Calculated properties

compound, symmetry, theory, mean atomic volume [Å3/atom], experiment
B1 ScN, -, PBE, 11.5, volume 10.94 Å³/atom (diffraction)
In3Al2As2Sb3, "R3m, rhombohedral", PET-MAD-S 1.6 (machine-learned potential), 29.9, -